Computed values

crystal  space group  method  energy of formation [eV/atom]  experiment
MoPt2-type VPt2  Immm, #71  HSE06, corrected for spin-orbit coupling  -0.71  formation enthalpy = -111.6 kJ/mol, or -0.3856 eV/atom (direct synthesis calorimetry at 1473 K)
tetragonal TlInTe2  I4/mcm  revTPSS  -0.37  -
C40 VSi2  P6422  DFT-PBEsol  -0.59  formation enthalpy = -0.422 eV/atom (298 K, Knudsen effusion mass spectrometry)
hexagonal Mn5Si3  P63/mcm, #193  DFT-PBEsol  -0.37  formation enthalpy = -242 kJ/mol (298 K)
LaRu4Sb12  Im-3  DFT-r2SCAN  -0.41  -
K2Mn(SO4)2·2H2O  P-1, #2  SCAN  -1.67  K2Mn(SO4)2(H2O)2 (phase not stated): formation enthalpy = -743.7 kcal/mol (298 K)
L10 NbIr  -  DFT-r2SCAN  -0.59  -
Ce-Al compound Ce3Al  P63/mmc, #194  HSE06+D3  -0.32  formation enthalpy = -22 kcal/mol (298 K)
Nb-Co compound NbCo3  P63mc, #186  HSEsol  0.01  NbCo3 (phase not stated): formation enthalpy = -14.1 kcal/mol, or -0.153 eV/atom (298 K)
Hg2 O4 S1  P2/c, #13  revTPSS  -0.90  formation enthalpy = -741.99 kJ/mol (298 K)
K4Si23  Pm-3n  AM05  -0.04  -
antifluorite K2Se  -  DFT-PBE  -1.11  formation enthalpy = -375 kJ/mol (cubic)
orthorhombic CrB  -  r2SCAN+rVV10  -0.44  formation enthalpy = -75.4 kJ/mol, or -0.391 eV/atom (orthorhombic)
Pr-Ni compound PrNi  Cmcm, #63  HSE06+D3  -0.28  formation enthalpy = -56.2 kJ/mol (by direct synthesis calorimetry)
alpha-ZrCr2  -  r2SCANh  0.14  -
lithium ytterbium tungsten oxide (LiYbW2O8)  P2/c, #13  DFT-PBE  -2.40  -
Pr-Pt compound PrPt  Pnma, #62  HSE06, corrected for spin-orbit coupling  -1.21  PrPt (Cmcm): formation enthalpy = -206.9 kJ/mol, or -1.072 eV/atom (298 K, high temperature calorimetry)
YAu2  I4/mmm  LAK  -0.86  formation enthalpy = -253.8 kJ/mol, or -0.8768 eV/atom (high-temperature direct synthesis calorimetry)
monoclinic CuF2  -  r2SCAN-L  -1.70  formation enthalpy = -542.7 kJ/mol (298 K)
CrB-type ZrNi  -  rev-vdW-DF2  -0.50  formation enthalpy = -101 kJ/mol, or -0.5234 eV/atom (298 K, direct synthesis calorimetry)
marcasite-type OsP2  -  DFT (LDA)  -0.62  formation enthalpy = -31.5 kcal/mol (298 K)
CuSCN  Pbca  LAK  0.08  -
lithium oxide (Li2O)  Fm-3m, #225  B3LYP  -2.11  formation enthalpy = -142.4 kcal/mol (fluorite type, 298 K)
Gd-Ag compound GdAg2  I4/mmm, #139  DFT-r2SCAN  -0.25  -